Calculated properties

Compound & Space group & Case & Method & Remark & Result & experiment \\
\hline
Al$_2$NiPt & P2$_1$, No. 4 & biaxially strained by +0.8% in the (010) plane & SCAN & doubtful & density of states within about 0.2 eV of the Fermi energy 0.193 states/eV per atom & - \\
BiGe$_2$Sb$_3$Te$_8$ & Cm, No. 8 & uniaxially strained by -1.5% along [010] & r²SCAN & - & mean atomic volume 31.6 Å^3/atom & - \\
Ge$_3$Pd$_4$Si & I4mm, No. 107 & uniaxially strained by -0.8% along [100] & WC & - & mean atomic volume 15.2 Å^3/atom & - \\
BaYMn2O5 & P4/mmm & - & LDA (VWN) & not the ground state & density of states within about 0.2 eV of the Fermi energy 0.367 states/eV per atom; spin polarization near the Fermi level -9.90 %; largest single-site spin moment (m$_{max}$) 3.160 Bohr magnetons & BaYMn2O5 (P4/nmm): ordered moment = 2.91 μB (for Mn, powder neutron diffraction) \\
W3Ni2Al4 & C222 & at 2.5 GPa & PET-OMat-S (machine-learned potential) & - & mean atomic volume 14.2 Å^3/atom & - \\
Co$_4$GeMn$_2$Sb & R$\bar{3}$m, No. 166 & biaxially strained by -1% in the (0001) plane & PET-OMat-S (machine-learned potential) & - & mean atomic volume 12.5 Å^3/atom & - \\
GeMg$_4$Ni$_3$ & R32, No. 155 & - & GGA-PBE & - & net magnetization 0.00 μB per atom & - \\
CuLuSn & P6$_3$mc, No. 186 & biaxially strained by +0.8% in the (10$\bar{1}$0) plane & PET-OMAD-S (machine-learned potential) & - & total energy per atom referenced to zero strain 1.076 meV per atom; ⟨σ$_∥$⟩ (tension positive) 1.075 GPa & - \\
ScGaN2 & P3m1 & +1% biaxial strain in the (11-20) plane & DFT-LDA & - & theoretical minimum direct band gap 2.052 eV & - \\
LuO$_6$RbSn$_2$ & Amm2, No. 38 & pressurized to 1.5 GPa & GGA-PBEsol & - & theoretical minimum direct band gap 2.193 eV & - \\
CTiW & P3m1, No. 156 & - & GGA-PBEsol & - & formation energy from the elements -0.52 eV per atom & - \\
BNaS$_2$ & Pmc2$_1$, No. 26 & - & DFT-LDA & - & mean atomic volume 20.2 Å^3/atom & BNaS2 (R-3c): volume = 20.65 Å³/atom (diffraction) \\
GaIn$_3$P$_4$ & P$\bar{4}$3m, No. 215 & uniaxially strained by -3% along [111] & PBE0@PBE & - & theoretical minimum direct band gap 2.211 eV & In0.75Ga0.25P (P63mc): band gap = 1.6 eV (nanostructure, 10 K, photoluminescence assigned to band-to-band emission) \\
B$_2$La & I4/mmm, No. 139 & in the unit cell of LaC$_2$ & r²SCAN & without LO-TO splitting & highest-frequency Γ mode without LO–TO splitting 1163 cm⁻¹ & - \\
N$_3$Ti$_2$Zr & Immm, No. 71 & biaxially strained by -0.5% in the (010) plane & PET-OMat-S (machine-learned potential) & - & mean atomic volume 10.5 Å^3/atom & - \\
As$_4$S$_3$Te$_3$ & C2/m, No. 12 & in the unit cell of Sb$_4$S$_3$Te$_3$ & PBE+D3(BJ) & - & mean nearest-neighbour distance 2.644 angstrom & - \\
ThNi2Si2 & I4/mmm & - & GGA-PBEsol & - & formation energy from the elements -0.91 eV per atom & - \\
MnP-type GeNi & - & - & GGA-PBE & - & density of states within about 0.2 eV of the Fermi energy 0.299 states/eV per atom & - \\
Ba$_3$La$_2$S$_6$ & I4/mmm, No. 139 & - & PET-OMAD-S (machine-learned potential) & - & formation energy from the elements -1.92 eV per atom & - \\
GeNi$_4$Si & Pmc2$_1$, No. 26 & - & r²SCAN & - & density of states within about 0.4 eV of the Fermi energy 0.413 states/eV per atom & - \\
sphalerite SeZn & - & biaxially strained by -0.5% in the (001) plane & PET-OMat-S (machine-learned potential) & - & total energy per atom referenced to zero strain 0.280 meV per atom; ⟨σ$_∥$⟩ (tension positive) -0.378 GPa & - \\
GeSi & Ama2, No. 40 & uniaxially strained by -1.6% along [100] & GGA-PBEsol & - & total energy per atom referenced to zero strain 2.565 meV per atom; σ (uniaxial, tension positive) -2.372 GPa & - \\
CrFeInO$_4$ & R3m, No. 160 & - & PET-OMat-S (machine-learned potential) & without LO-TO splitting & highest-frequency Γ mode without LO–TO splitting 590 cm⁻¹ & - \\
Mg$_3$N$_8$Si$_4$Zn & P1, No. 1 & - & GGA-PBEsol & - & average electron effective mass 0.36 m₀ & - \\
trigonal Se & - & biaxially strained by +2.4% in the (0001) plane & r2SCAN+D3(BJ) & - & average electron effective mass 0.25 m₀ & - \\
Ti3GeO8 & P2 & on the lattice of Sn3GeO8 & GGA-PBEsol & - & mean nearest-neighbour distance 1.920 angstrom; average distance from the Ti site to its 6 nearest neighbors 2.044 angstrom & - \\
Ir$_3$O$_8$Rh & Cmmm, No. 65 & - & DFT-LDA & - & lowest zone-center optical phonon frequency (negative if imaginary) 164.2 cm⁻¹ & - \\
Co$_3$Ni & P2/m, No. 10 & uniaxially strained by +1% along [001] & EAM (force field) & - & mean atomic volume 11.2 Å^3/atom & - \\
rock-salt BrRb & Fm$\bar{3}$m, No. 225 & uniaxially strained by -1% along [001] & GGA-PBEsol & - & harmonic mean of the directional hole effective masses 1.336 m₀; total energy per atom referenced to zero strain 0.440 meV per atom; σ (uniaxial, tension positive) -0.347 GPa & - \\
Ge$_2$Ni$_2$Y & I4/mmm, No. 139 & - & WC & doubtful: it includes the strain energy of another functional's geometry & formation energy from the elements -0.74 eV per atom & - \\
IrMn$_3$N & Pm$\bar{3}$m, No. 221 & (001) biaxial strain, ε$_∥$ = +1%, ε$_⊥$ = 0 & SevenNet-0 (machine-learned potential) & - & total energy per atom referenced to zero strain 1.843 meV per atom; ⟨σ$_∥$⟩ (tension positive) 2.741 GPa & - \\
CoFe$_2$Pd$_5$ & P4/mmm, No. 123 & - & EAM (force field) & - & mean atomic volume 13.7 Å^3/atom & - \\